{"compound": "C₂₀H₂₈N₆O₆S₂", "space_group": "P1̄, No. 2", "method": "r2SCAN+rVV10", "V/N [Å^3/atom]": 9.4}
{"compound": "Ag₆InO₈(NO₃)", "space_group": "Fmm2, No. 42", "method": "r2SCAN", "V/N [Å^3/atom]": 12.8}
{"compound": "CsLi2ICl2", "space_group": "P21/m", "method": "r2SCAN+rVV10", "V/N [Å^3/atom]": 30.0}
{"compound": "Sr2YIrO6", "space_group": "Fm-3m", "method": "r2SCAN", "V/N [Å^3/atom]": 14.0}
{"compound": "Ti2GeO6", "space_group": "Ibam", "method": "r2SCAN", "V/N [Å^3/atom]": 17.2}
{"compound": "Rb₂SrThO₄", "space_group": "P2/m, No. 10", "method": "r2SCAN", "V/N [Å^3/atom]": 19.5}
{"compound": "Ca₂RuGe₂", "space_group": "C2/m, No. 12", "method": "r2SCAN", "V/N [Å^3/atom]": 21.7}
{"compound": "CuCr2O6", "space_group": "P-1", "method": "r2SCAN+U", "V/N [Å^3/atom]": 12.2}
{"compound": "Li₄Hg₄In₃", "space_group": "P2/m, No. 10", "method": "r2SCAN", "V/N [Å^3/atom]": 20.7}
{"compound": "Sc2HfPd", "space_group": "P4/mmm", "method": "r2SCAN", "V/N [Å^3/atom]": 20.4}
{"compound": "Sc₆ZnIn₅", "space_group": "Cmmm, No. 65", "method": "r2SCAN", "V/N [Å^3/atom]": 21.7}
{"compound": "Cs₄AuBrF₂", "space_group": "I4/mmm, No. 139", "method": "r2SCAN+rVV10", "V/N [Å^3/atom]": 37.4}
{"compound": "Rb₆Pd₃Br₄Cl₈", "space_group": "Amm2, No. 38", "method": "r2SCAN+rVV10", "V/N [Å^3/atom]": 32.6}
{"compound": "Ba₈PdAu₂N", "space_group": "Cmmm, No. 65", "method": "r2SCAN", "V/N [Å^3/atom]": 43.0}
{"compound": "Y₅Ni₂Sn", "space_group": "I4/mcm, No. 140", "method": "r2SCAN", "V/N [Å^3/atom]": 24.7}
{"compound": "Ca₃Zn₄Ge₂", "space_group": "C2/m, No. 12", "method": "r2SCAN", "V/N [Å^3/atom]": 21.3}
{"compound": "LaBe₃As₃", "space_group": "Pnma, No. 62", "method": "r2SCAN", "V/N [Å^3/atom]": 18.0}
{"compound": "KZnPd2F8", "space_group": "P-1", "method": "r2SCAN", "V/N [Å^3/atom]": 14.7}
{"compound": "Bi₂SeI", "space_group": "R3̄m, No. 166", "method": "r2SCAN+rVV10", "V/N [Å^3/atom]": 35.4}
{"compound": "Fr₂NbOF₅", "space_group": "I4mm, No. 107", "method": "r2SCAN", "V/N [Å^3/atom]": 23.0}
{"compound": "PdAsS", "space_group": "Pbcn, No. 60", "measured": "PdAsS (P213): volume = 17.56 Å³/atom (diffraction)", "method": "r2SCAN+rVV10", "V/N [Å^3/atom]": 19.7}
{"compound": "KMnPuSe₃", "space_group": "Cmcm, No. 63", "method": "r2SCAN+rVV10", "V/N [Å^3/atom]": 28.3}
{"compound": "Zr₃Ni₂PtAl₃", "space_group": "P6̄2m, No. 189", "method": "r2SCAN", "V/N [Å^3/atom]": 16.5}
{"compound": "Ti3GeC", "space_group": "Cmcm", "method": "r2SCAN", "V/N [Å^3/atom]": 13.8}